Calculated properties

compound; symmetry; system; functional; remark; result; experimental value
SnSi3H; -; freestanding sheet; HSE03; -; CBM depth below vacuum 3.64 eV; -
In3AlSb2P2; Pmm2; -; DFT-PBE; -; average distance from Sb to its 4 nearest neighbors 2.777 Å; -
theta-aluminum oxide; C2/m, no. 12; (100) surface plane, 22.9 Å thick layer; DFT (LDA); -; ionisation energy 7.11 eV; -
Hf3ZrS6Se2; Cm; I substituting for S (site 5 of 6), 1 in 12; PBE+D3(BJ); doubtful; "total spin magnetic moment of the cell 0.158 Bohr magnetons; highest spin magnetic moment among all atomic sites 0.025 Bohr magnetons"; -
Si2CGe; P3m1; neutral Ge-on-Si antisite (3-fold site), 36-atom cell, from the pure elements; DFT-PBE; -; defect formation energy 0.10 eV; -
Sn3Ge2Si; P3m1; N substituting for Si, 1 in 4; DFT-PBE; -; electronic density of states near the Fermi level (within about 0.4 eV) 0.195 states/eV per atom; -
Ca2SnO4; Pbam; -; DFT-PBEsol; -; computed VBM–CBM gap 2.63 eV; band gap 5.05 eV
Al2NP; R3m, no. 160; (11-20) surface plane, 8.6 Å thick layer; DFT-HSE06; -; computed lowest direct band-gap energy E_dir 1.788 eV; -
AlPN2; -; freestanding sheet; DFT-PBE; -; CBM depth below vacuum 4.39 eV; -
W3MoS8; Cm; -; DFT-HSE06; -; computed lowest direct band-gap energy E_dir 1.727 eV; Mo0.25W0.75S2 (alloy, P63/mmc): band gap 2.27 eV (1 layer, 300 K, scanning tunnelling spectroscopy)
Cs2IBr; P4/mmm; -; DFT-PBE; -; "average high-frequency dielectric constant 3.053; mean long-wavelength refractive index 1.747; birefringence (ne − no) 0.006"; -
InGaS3; R-3, no. 148; -; revPBE+D3(BJ); -; ΔHf -0.71 eV atom⁻¹; -
In2NAs; R3m, no. 160; C_{N} defect, (0001) biaxial strain ε∥ = -2% (ordered-cell indexing), 1 of 7 sublattice sites; DFT-PBE; -; "a-axis lattice constant 3.847 Å; c 20.38 Å; average bond length at the dopant site (4 nearest neighbors) 2.251 Å; volume change per atom 0.511 %"; -
Ag2CuAl2; C2/m; -; EAM (force field); -; average volume per atom 15.9 Å³/atom; -
Ga6IrCo; Pmn21, no. 31; -; MACE-MPA-0 (machine-learned potential); -; average volume per atom 16.8 Å³/atom; -
Sn3SiO8; Pmmm; -; MACE-MPA-0+D3(BJ) (machine-learned potential); -; ΔHf -2.04 eV atom⁻¹; -
Nb2TaHf3N6; P3m1, no. 156; vanadium dopant on a hafnium site (site 1 of 3), 1/12 substitution; DFT (LDA); -; "a-axis lattice constant 2.998 Å; c 16.29 Å; average bond length at the dopant site (6 nearest neighbors) 2.153 Å; volume change per atom -1.064 %"; -
Si4CGe3; R3m, no. 160; neutral v_{Si} defect (site 1 of 4), 32-atom cell, μi = μi(pure element); PET-OMat-S (machine-learned potential); -; defect formation energy 1.85 eV; -
monoclinic ZrO2; P21/c; (001) surface, 10.6 Å film; DFT-PBE; -; ionisation energy 7.12 eV; -
ScAuGe; P63mc; (11-20) surface, 8.7 Å film; DFT-r2SCAN; -; ionisation energy 4.17 eV; -
AgCoO2 (silver cobalt oxide); R-3m, no. 166; neutral v_{O} defect, simulation box of 28 atoms; DFT-r2SCAN; -; "computed largest gap near EF 1.047 eV; computed ε(lowest unoccupied) − ε(highest occupied) 1.047 eV"; -
ordered W0.5Mo0.5Si2; -; (100) slab, thickness ≈ 8 Å, indexed as {001} in the underlying tetragonal cell, Ge substituted for the outermost Si; DFT-PBEsol; -; vacuum work function 4.49 eV; -
W3TaN4; C2, no. 5; neutral C_{i} defect, simulation box of 24 atoms; DFT-PBE; -; maximum change in position of a host atom 0.695 Å; -
ScCu3In2O6; C2/m; -; DFT-PBEsol; -; electron band mass 0.62 m0; -